First-principles data

Formula; Space group; experiment; Theory; Result
BaMg5Bi4; P-3m1; -; r2SCAN+rVV10; "band-gap shift per unit pressure 14.0 meV/GPa; computed volume deformation potential of the band gap a_V -0.55 eV; computed volume deformation potential of the minimum direct band gap -3.57 eV; B 39.3 GPa"
MnMg5S6; C2/m; -; DFT-r2SCAN; "band-gap shift per unit pressure -36.3 meV/GPa; computed volume deformation potential of the band gap a_V 2.93 eV; volume dependence of the magnetic moment, ∂ln m/∂ln V 0.03; B 80.7 GPa"
Y(BH4)3; Fm-3c; -; DFT-r2SCAN; "band-gap shift per unit pressure 8.0 meV/GPa; computed volume deformation potential of the band gap a_V -0.25 eV; computed volume deformation potential of the minimum direct band gap -0.25 eV; B 31.7 GPa"
Ag2CrO4 (silver(I) chromate); Fddd; Ag2CrO4 (Pnma): bulk modulus = 52 GPa (powder, 295 K, X-ray diffraction in a diamond-anvil cell to 3.5 GPa); DFT-r2SCAN; "band-gap shift per unit pressure -44.7 meV/GPa; computed volume deformation potential of the band gap a_V 2.46 eV; computed volume deformation potential of the minimum direct band gap 2.46 eV; B 55.1 GPa"
Ca2BaAs2; P-3m1; -; r2SCAN+rVV10; "band-gap shift per unit pressure -17.7 meV/GPa; computed volume deformation potential of the band gap a_V 0.70 eV; computed volume deformation potential of the minimum direct band gap 0.87 eV; B 39.6 GPa"
Cr8Co3NiS16; R3m; -; DFT-r2SCAN; "band-gap shift per unit pressure -25.2 meV/GPa; computed volume deformation potential of the band gap a_V 2.29 eV; volume dependence of the magnetic moment, ∂ln m/∂ln V 0.53; B 91.0 GPa"
Bi2S2ICl; Pmm2; -; r2SCAN+rVV10; "band-gap shift per unit pressure -136 meV/GPa; computed volume deformation potential of the band gap a_V 2.44 eV; computed volume deformation potential of the minimum direct band gap 2.76 eV; B 17.9 GPa"
Ag2FeSiS4; Pc; -; DFT-r2SCAN; "band-gap shift per unit pressure -14.9 meV/GPa; computed volume deformation potential of the band gap a_V 0.98 eV; computed volume deformation potential of the minimum direct band gap 0.78 eV; volume dependence of the magnetic moment, ∂ln m/∂ln V 0.11; B 65.6 GPa"
LiP7; I41/acd; -; DFT-r2SCAN; "band-gap shift per unit pressure -68.0 meV/GPa; computed volume deformation potential of the band gap a_V 1.46 eV; computed volume deformation potential of the minimum direct band gap 1.44 eV; B 21.5 GPa"
CrCo3O8; Cc; -; r2SCAN+U; "band-gap shift per unit pressure -3.2 meV/GPa; computed volume deformation potential of the band gap a_V 0.50 eV; computed volume deformation potential of the minimum direct band gap 0.22 eV; volume dependence of the magnetic moment, ∂ln m/∂ln V 0.92; B 159 GPa"
CuIn3P2Te2; P-4m2; -; r2SCAN+rVV10; "band-gap shift per unit pressure 71.6 meV/GPa; computed volume deformation potential of the band gap a_V -4.36 eV; computed volume deformation potential of the minimum direct band gap -4.36 eV; B 60.8 GPa"
monazite-type lead chromate; -; pressure slope of the gap = -46 meV/GPa (by optical absorption, on a natural single crystal), bulk modulus = 57 GPa (powder, 295 K, X-ray diffraction in a diamond cell); DFT-r2SCAN; "band-gap shift per unit pressure -63.0 meV/GPa; computed volume deformation potential of the band gap a_V 2.98 eV; computed volume deformation potential of the minimum direct band gap 3.10 eV; B 47.3 GPa"